Computed values

Pt-Ni compound PtNi2 (I4/mmm); LDA; mean atomic volume: 11.8 Å³/atom
MgCaSrBaGe2O8 (P3m1); MACE-MPA-0 (machine-learned potential); E_form: -2.60 eV/atom
silicon carbide (P-6m2); r2SCAN; DOS near EF (about ±0.2 eV): 0.266 states/eV per atom; mean Fermi speed: 11.49 10⁵ m/s
cobalt trifluoride (R-3c); PBE (remark: doubtful); a-axis lattice constant: 5.023 Å; c-axis length: 13.02 Å; mean nearest-neighbor separation: 1.893 Å; min. Co–1NN distance: 1.893 Å; maximum first-shell Co–neighbour separation r_max: 1.893 Å; vs lab value: a = 5.035, c = 13.223 Å (295 K, time-of-flight neutron powder diffraction)
CdSc2SnO6 (cadmium scandium tin oxide) (P-6m2); PBEsol; mean atomic volume: 13.2 Å³/atom
Pb2CoF6 (lead cobalt fluoride) (Cmce); r2SCAN; net spin moment: 0.33 μB/atom
CdBaAsF (P4/nmm); r2SCAN; effective mass of electrons: 0.26 mₑ
MoTiTe4 (molybdenum titanium telluride) (P4/mmm); r2SCAN; net spin moment: 0.51 μB/atom
SnGeSTe (R3m), (0001) biaxial strain, ε = -2.4%; CHGNet 0.3.0 (machine-learned potential) (remark: without LO-TO splitting); maximum zone-center phonon frequency (no LO-TO splitting): 161 cm^-1
hcp Al (P63/mmc); revTPSS; calculated band gap: 0.00 eV; vs lab value: Al (phase not stated): band gap = 0 eV (a metal, no gap)
Fe-Co-Ni compound FeCo2Ni (P4/mmm), cell parameters taken from FePt2Ni; RPBE; net spin moment: 1.79 μB/atom
SrAl4 (I4/mmm), +1.6% biaxial strain in the (100) plane; PBEsol; mean atomic volume: 22.2 Å³/atom
magnesium telluride (P6_3/mmc), at 2 GPa; PBE+D3(BJ); calculated band gap: 0.67 eV; vs lab value: MgTe (phase not stated) at ambient pressure: band gap = 3.6 eV
Mg2Si (Fm-3m); HSE06; calculated band gap: 0.59 eV; vs lab value: band gap = 0.77 eV (antifluorite, 0 K)
MnP-type rhodium germanide; PBEsol; E_form: -0.59 eV/atom; vs lab value: formation enthalpy = -113.8 kJ/mol (direct synthesis calorimetry)
WVCN (R3m); SevenNet-0 (machine-learned potential); mean atomic volume: 9.8 Å³/atom